Simulation summary

GFN1-xTB (tight binding) predicts that MoW₂TiS₈ in #25 (remark: without LO-TO splitting) has an ω_max(Γ) of 430 1/cm.
PET-OMAD-S (machine-learned potential) predicts that hcp columbium in #194 (remark: without LO-TO splitting) has an ω_max(Γ) of 202 1/cm.
r2SCAN predicts that titanium monosilicide in #65 (remark: without LO-TO splitting) has an ω_max(Γ) of 368 1/cm.
MACE-MPA-0 (machine-learned potential) gives Zn₃HgSe₄ in #8 (remark: without LO-TO splitting) an ω_max(Γ) of 198 1/cm.
When MgSiN2 (wurtzite-derived orthorhombic, Pna21) is measured, the highest zone-centre phonon is 1026 cm⁻¹ (powder, Raman). PBE gives magnesium silicon nitride in #160 (remark: without LO-TO splitting) an ω_max(Γ) of 1031 1/cm.
PET-OMat-S (machine-learned potential) predicts that YRu2RhSi2 in Cmmm (remark: without LO-TO splitting) has an ω_max(Γ) of 433 1/cm.
LDA predicts that WAl in #65 (at the lattice parameters of TiW) (remark: without LO-TO splitting) has an ω_max(Γ) of 352 1/cm.
PBEsol predicts that NiRu in #123 (remark: without LO-TO splitting) has an ω_max(Γ) of 244 1/cm.
As measured, unstrained BaTiO3 (R3m) has a highest zone-centre phonon of 522 cm⁻¹ (single crystal, Raman scattering). PBE gives rhombohedral barium metatitanate ([0001] axis strained by -1.5%, remaining dimensions unchanged) (remark: without LO-TO splitting) an ω_max(Γ) of 524 1/cm.
LDA gives Hg₂ClI in #107 (under uniaxial strain of +3% in the [110] direction) (remark: without LO-TO splitting) an ω_max(Γ) of 248 1/cm.
When Si0.5Ge0.5 (diamond-type random alloy, Fd-3m) is measured, the highest zone-centre phonon is 490 cm⁻¹ (film, 300 K, Raman scattering). revPBE gives SiGe in Fm-3m (on the lattice of SiSn) (remark: without LO-TO splitting) an ω_max(Γ) of 49 1/cm.
PET-OMat-S (machine-learned potential) gives AlIn₂N₂Sb in #156 (remark: without LO-TO splitting) an ω_max(Γ) of 705 1/cm.
PBEsol gives Al₃In₂P₅ in #44 (+2% biaxial strain in (100), no Poisson relaxation) (remark: without LO-TO splitting) an ω_max(Γ) of 415 1/cm.
Experiment gives C (Fd-3m) a highest zone-centre phonon of 1332.3 cm⁻¹ (diamond, Raman). LDA predicts that diamond (carbon) (remark: without LO-TO splitting) has an ω_max(Γ) of 1332 1/cm.
LDA predicts that NiW in #123 (-1.6% (001) biaxial strain) (remark: without LO-TO splitting) has an ω_max(Γ) of 247 1/cm.
Experiment gives HgBr (I4/mmm) a highest zone-centre phonon of 221 cm⁻¹ (tetragonal, single crystal, 300 K, A1g mode, Raman scattering). r2SCAN+D3(BJ) gives HgBr in I4/mmm (remark: without LO-TO splitting) an ω_max(Γ) of 210 1/cm.